DFT results

[HSEsol] double perovskite NbInSr2O6 in P21/c, #14: calculated band-gap energy = 5.4 eV
[PBE+D3] Pd2TiIn in Fm-3m: μ_spin(Ti) = 0.00 μB
[G0W0 from PBE] Ta2SrO6 in Pnma, #62, on the r2SCAN structure: calculated smallest direct band-gap energy Eg,dir = 5.08 eV; vs measured: band gap = 4.4 eV (orthorhombic)
[r²SCAN+D4] EuCdGeSe4 in Ama2 (remark: in its own antiferromagnetic order): total magnetic moment per atom = 0.0 μB/atom
[HSE06+D3] magnetoplumbite (Fe12PbO19) (remark: D3 may have made this false): calculated band-gap energy = 2.8 eV; vs measured: band gap = 2.3 eV (n-type electrode)
[HSE06+D3] 1T-FeI2 (remark: D3 may have made this false): calculated smallest direct band-gap energy Eg,dir = 2.29 eV
[r²SCAN+D3] FeB-type LaSi: total magnetic moment per atom = 0.2 μB/atom
[revPBE] Li2SiO3 in Cmc21, #36: unit cell dimension a = 9.550 Å, b lattice parameter = 5.507 Å, lattice parameter c = 4.781 Å; vs measured: a = 9.36, b = 5.395, c = 4.675 Å (diffraction, on the paper's own axes)
[optB88-vdW] PtGd in Pnma, #62: unit cell dimension a = 7.168 Å, b lattice parameter = 4.510 Å, lattice parameter c = 5.643 Å; vs measured: a = 7.088, b = 4.499, c = 5.591 Å (polycrystal, diffraction, on the paper's own axes)
[vdW-DF-cx] orthorhombic GeS: atomic volume = 20 A^3/atom; vs measured: volume = 20.48 Å³/atom (diffraction)
[revTPSS] Ru3Ba4O10 in Cmce, #64: μ_spin(Ru) = 0.85 μB; vs measured: ordered moment = 1 μB (for Ru, neutron powder diffraction)
[B3LYP] europium iron garnet (Fe5Eu3O12): μ_spin(Eu) = 5.93 μB, μ_spin(Fe) = 3.96 μB